Calculated properties

When SnZnO$_2$ (tin zinc oxide) (P4mm) is calculated with DFT (LDA) (remark: without LO-TO splitting), the highest Γ-point phonon frequency is 548 1/cm.

We ran DFT-PBEsol on LiC (lithium carbide) (Immm) (under biaxial strain of -2.4% in the (001) plane) (remark: without LO-TO splitting) and found that its highest Γ-point phonon frequency is 1905 1/cm. In experiments on unstrained LiC (Immm), the highest zone-centre phonon is 1872 cm⁻¹ (powder, Raman at room temperature).

We ran PET-OMat-S (machine-learned potential) on BaSnS$_2$ (barium tin sulfide) (R$\bar{3}$m) (lattice parameters set to PbSnS$_2$ values) (remark: without LO-TO splitting) and found that its highest Γ-point phonon frequency is 233 1/cm.

We ran DFT-PBE on alpha-rhodium(III) oxide (under biaxial strain of +0.8% in the (0001) plane) (remark: without LO-TO splitting) and found that its highest Γ-point phonon frequency is 581 1/cm.

When LaLuO3 (P3m1) is calculated with DFT-PBE (remark: without LO-TO splitting), the highest Γ-point phonon frequency is 513 1/cm.

When VWO5 (Amm2) is calculated with PET-OMat-S (machine-learned potential) (remark: without LO-TO splitting), the highest Γ-point phonon frequency is 846 1/cm.

We ran SevenNet-l3i5 (machine-learned potential) on HfSn$_2$SiO$_8$ (P2/m) (remark: without LO-TO splitting) and found that its highest Γ-point phonon frequency is 799 1/cm.

We ran WC on ordered AlP$_{0.5}$As$_{0.5}$ (R3m) (remark: without LO-TO splitting) and found that its highest Γ-point phonon frequency is 421 1/cm.

When HgZnSn2O6 (R3) is calculated with SevenNet-0 (machine-learned potential) (remark: without LO-TO splitting), the highest Γ-point phonon frequency is 564 1/cm.

We ran PW91 on ordered Hg$_{0.5}$Zn$_{0.5}$S (P3m1) (+1.6% [0001] uniaxial strain) (remark: without LO-TO splitting) and found that its highest Γ-point phonon frequency is 326 1/cm.

When Al3In (I4/mmm) is calculated with PET-OMat-S (machine-learned potential) (remark: without LO-TO splitting), the highest Γ-point phonon frequency is 234 1/cm.

When a nanosheet of carbon (uniaxial ΔL/L$_0$ = +2% along the in-plane direction orthogonal to a shortest lattice vector) is calculated with GFN1-xTB (tight binding) (remark: without LO-TO splitting), the highest Γ-point phonon frequency is 1481 1/cm.

When a nanosheet of ReSSe is calculated with DFT-PBEsol (remark: without LO-TO splitting), the highest Γ-point phonon frequency is 379 1/cm.

When InGa$_2$Sb$_3$ (indium gallium antimonide) (Imm2) is calculated with PET-OMAD-S (machine-learned potential) (remark: without LO-TO splitting), the highest Γ-point phonon frequency is 209 1/cm.

We ran PBE+D3(BJ) on Hf$_3$S$_5$Se (P3m1) (remark: without LO-TO splitting) and found that its highest Γ-point phonon frequency is 327 1/cm.

We ran PET-OMat-S (machine-learned potential) on Li2La2PbSi2 (Cmc21) (remark: without LO-TO splitting) and found that its highest Γ-point phonon frequency is 430 1/cm.

We ran PET-OMAD-S (machine-learned potential) on alpha-cristobalite silica (remark: without LO-TO splitting) and found that its highest Γ-point phonon frequency is 1165 1/cm. As measured, it has a highest zone-centre phonon of 1196 cm⁻¹ (powder, infrared spectroscopy).

When double perovskite BYNO (under biaxial strain of +1% in the (111) plane) is calculated with DFT-r2SCAN (remark: without LO-TO splitting), the highest Γ-point phonon frequency is 795 1/cm. Experiment gives unstrained Ba2YNbO6 (Fm-3m) a highest zone-centre phonon of 806 cm⁻¹ (powder, Raman).

When lithium zinc nitride (F$\bar{4}$3m) (under biaxial strain of +1.6% in the (110) plane) is calculated with CHGNet 0.3.0 (machine-learned potential) (remark: without LO-TO splitting), the highest Γ-point phonon frequency is 391 1/cm.

We ran MACE-MPA-0 (machine-learned potential) on ordered Sr$_{0.5}$Ca$_{0.5}$ZrO$_3$ (P4/mmm) (remark: without LO-TO splitting) and found that its highest Γ-point phonon frequency is 798 1/cm.

When HfTi3Si8 (Pmm2) is calculated with PET-OMAD-S (machine-learned potential) (remark: without LO-TO splitting), the highest Γ-point phonon frequency is 459 1/cm.

When HfNb$_7$C$_2$N$_6$ (Pmm2) is calculated with PET-OMat-S (machine-learned potential) (remark: without LO-TO splitting), the highest Γ-point phonon frequency is 643 1/cm.

When intermetallic Pt$_2$CuAl$_6$ (I4/mmm) (under biaxial strain of +1.5% in the (001) plane) is calculated with MACE-MPA-0 (machine-learned potential) (remark: without LO-TO splitting), the highest Γ-point phonon frequency is 289 1/cm.

When sulfur (P3$_1$21) is calculated with r²SCAN+D3(BJ) (remark: without LO-TO splitting), the highest Γ-point phonon frequency is 487 1/cm. As measured, S (orthorhombic (rhombic), Fddd) has a highest zone-centre phonon of 477 cm⁻¹ (100 K, Raman-active Ag internal mode, Raman scattering).